Computed values

## WS2, atomically thin sheet
HSE06@PBE results
calculated smallest direct gap: 2.491 eV

## CdBi2 (space group I4_122)
PET-MAD-S 1.6 (machine-learned potential) results
bulk modulus: 27 GPa

## Ba4InNbO8 (space group C2/m), under 3 GPa pressure
DFT-r2SCAN results
lattice constant a: 13.95 Å
lattice constant b: 4.110 Å
lattice constant c: 8.284 Å
density: 6.485 g/cm³
mean distance to the nearest neighbour: 2.203 Å
shortest distance from In to its first shell of neighbours: 2.055 Å

## zinc-blende CdTe (space group F-43m), +3.6% uniaxial strain along [001]
AM05 results
lowest optical phonon at the zone centre (negative if imaginary): 134.2 cm⁻¹

## Y12Ni6Pb (space group Im-3)
DFT-PBE results
formation energy: -0.39 eV/atom

## Na2CoGeO4 (space group Pmn2_1), ferromagnetic configuration
DFT-HSE06 results
magnetic moment: 0.38 μB/atom

## PbSnO3 (space group Amm2)
DFT-HSE06 results
calculated band gap: 2.13 eV
experimental value: PbSnO3 (Fd-3m): band gap 2.8 eV (powder, UV-vis diffuse reflectance)

## h-BN
LDA (VWN) results
calculated band gap: 3.36 eV
experimental value: band gap 5.97 eV (hexagonal, single crystal)

## Cs2PbBrI5 (space group I4mm)
MS2 results
density of states within about 0.2 eV of the Fermi level: 0.207 states/eV per atom

## Ni3Hg2Ga (space group P4/mmm)
DFT-PBEsol results
volume: 13.9 Å³/atom

## fcc Ru
DFT (LDA) results
elastic constant C44: 273.8 GPa
Poisson's ratio (Hill average): 0.258
longitudinal speed of sound in a polycrystal: 7.056 km/s
transverse speed of sound in a polycrystal: 4.028 km/s
elastic Debye temperature: 562.7 K
experimental value: Ru (hcp, P63/mmc): Poisson's ratio 0.25, longitudinal speed of sound 6534 m/s, transverse speed of sound 3740 m/s; Ru (hexagonal, P63/mmc): Debye temperature 600 K

## Pd (space group Fm-3m)
DFT-r2SCAN results
density of states within about 0.2 eV of the Fermi level: 2.062 states/eV per atom
mean Fermi velocity: 2.925 10⁵ m/s
shear modulus (Hill average): 42.19 GPa
Young's modulus (Hill average): 117.7 GPa
energy relative to the hcp structure: -39.87 meV/atom
Poisson's ratio (Hill average): 0.395
experimental value: shear modulus 44.1 GPa (polycrystal, 293 K), Young's modulus 117 GPa (cold worked), Poisson's ratio 0.39 (polycrystal, 295 K)